{"formula": "rhombohedral intermetallic Ni4Au", "sg": "R-3m", "case": "at 4 GPa", "xc": "HSE06", "remark": "doubtful: the cell isn't fully relaxed", "calculated Eg [eV]": 0.00}
{"formula": "hexagonal calcium copper phosphide CaCuP", "sg": "P6_3/mmc", "experiment": "CaCuP (hexagonal, planar Cu-P sheets, P63/mmc): band gap = 0.9 eV (film, optical transmission and reflection)", "xc": "rev-vdW-DF2", "calculated Eg [eV]": 0.00}
{"formula": "rhombohedral Ag3VS3Se", "sg": "R3m", "xc": "PBEsol", "elastic stiffness constant C13 [GPa]": 23.23, "elastic stiffness constant C33 [GPa]": 36.35, "elastic stiffness constant C44 [GPa]": 16.07, "Voigt-Reuss-Hill Poisson ratio ν_VRH": 0.322, "isotropic aggregate VP [km/s]": 3.173, "transverse sound velocity vt of the polycrystalline aggregate [km/s]": 1.625}
{"formula": "Sn3Si7", "sg": "Imm2", "xc": "PET-MAD-S 1.6 (machine-learned potential)", "E_f [eV atom⁻¹]": 0.13}